DFT results

rMS-RPBEl run on BSe (Fmm2, orthorhombic) finished: theoretical smallest direct gap = 3.433 eV
HSEsol run on LiLaOS (P4/nmm, tetragonal) finished: theoretical smallest direct gap = 4.072 eV
WC run on GaAl2N3 (Imm2, orthorhombic), biaxially strained by +2% in the (001) plane finished: theoretical smallest direct gap = 3.090 eV [experiment: GaAl2N3 (alloy, P63mc): band gap 4.87 eV (film, optical transmittance and reflectance)]
AM05 run on Sc2Sn2O7 (C2/m, monoclinic) (remark: doubtful: it includes the strain energy of another functional's geometry) finished: formation energy = -2.4 eV per atom
optB86b-vdW run on HgB2C8As8 (P-3m1, trigonal) (remark: doubtful: the gap is so narrow that the bands may be crossed or inverted) finished: theoretical band gap = 0.1 eV
r2SCAN+rVV10 run on beta-KrF2, 1.5 GPa finished: theoretical smallest direct gap = 3.430 eV
SCAN+rVV10 run on Pd4Mo (R-3m, rhombohedral), lattice parameters set to Ta4Mo values finished: density of states within about 0.2 eV of the Fermi level = 0.790 states/eV per atom
PET-OMAD-S (machine-learned potential) run on Cs2LiRhCl6 (P-3m1, trigonal) finished: shear modulus (Hill average) = 6.83 GPa, Young's modulus (Hill average) = 17.50 GPa, elastic constant C11 = 28.76 GPa, elastic constant C12 = 8.85 GPa, elastic constant C13 = 3.20 GPa, elastic constant C33 = 31.45 GPa